First-principles data

MACE-MPA-0 (machine-learned potential) run on Co2FeAl [P4/mmm, tetragonal] finished: heat of formation = -0.3 eV/atom; vs observed: Co2FeAl (alloy, Pm-3m): formation enthalpy = -90 kJ/mol (298 K, high-temperature direct synthesis calorimetry)